Simulation summary

formula	space group	experiment	method	calculated band gap [eV]
strontium aluminate	P6122	SrAl2O4 (P21): band gap 6.5 eV	hybrid DFT (HSE06)	5.67